compound	symmetry	system	experimental value	functional	remark	result
rhombohedral Mg2GeSiO6	R3, No. 146	+1% biaxial strain in the (0001) plane, other dimensions held	-	MACE-MPA-0 (machine-learned potential)	-	total energy per atom referenced to zero strain 2.967 meV per atom; direction-averaged in-plane stress σip (positive for tension) 4.873 GPa
orthorhombic VOS	Cmmm, No. 65	at 8 GPa	-	GGA-PBE	doubtful	largest on-site spin moment 1.236 Bohr magnetons
orthorhombic CoNi2Si6	Immm, No. 71	-0.5% biaxial strain in the (001) plane	-	LDA	-	atomic volume 12 Å³/atom
ZrSnSe3Te	-	nanosheet, +1.5% biaxial strain in its plane	-	r2SCAN+rVV10+SOC	-	D(E) averaged from about 0.2 eV below to about 0.2 eV above EF 0.180 states/eV per atom; total energy per atom referenced to zero strain 4.478 meV per atom; mean in-plane stress (σxx + σyy)/2 (negative in compression) 1.060 N/m
orthorhombic ordered InP0.25As0.75	Pmm2, No. 25	-	-	LDA	-	atomic volume 27 Å³/atom
trigonal ordered Sn0.25Ge0.375Si0.375	P3m1, No. 156	at 8 GPa	-	GGA-PBE	-	calculated energy gap 0.0 eV
monoclinic Zr2SnMoS8	P2/m, No. 10	-	-	MACE-MPA-0 (machine-learned potential)	doubtful: it includes the strain energy of another functional's geometry	formation enthalpy -0.9 eV/atom
tetragonal ScNbO4 (scandium orthoniobate)	P-4m2, No. 115	-	-	GGA-PBE	without LO-TO splitting	highest Γ-point phonon frequency 636 cm-1
tetragonal Sn2CGe	P-4m2, No. 115	at 3 GPa	-	PET-OMAD-S (machine-learned potential)	without LO-TO splitting	highest Γ-point phonon frequency 505 cm-1
wurtzite cadmium monosulfide	-	-	volume 25.12 Å³/atom (diffraction)	r²SCAN	-	atomic volume 25 Å³/atom
Mo	Im-3m	-	C44 111 GPa (single crystal, 298 K), Poisson's ratio 0.293 (bcc, 298 K), longitudinal speed of sound 6250 m/s (298 K), transverse speed of sound 3.4 km/s (293 K), Debye temperature 375 K (average value)	optB88-vdW	-	C44 97.08 GPa; VRH Poisson's ratio 0.309; longitudinal sound velocity vl (polycrystalline) 6.423 km s⁻¹; polycrystalline transverse sound velocity 3.379 km s⁻¹; Debye characteristic temperature from elastic data 448.1 K
Au2CuInSn	P3m1	-1.5% biaxial strain in the (11-20) plane	-	GGA-PBE	-	D(E) averaged from about 0.2 eV below to about 0.2 eV above EF 0.329 states/eV per atom; total energy per atom referenced to zero strain 1.238 meV per atom; direction-averaged in-plane stress σip (positive for tension) -0.758 GPa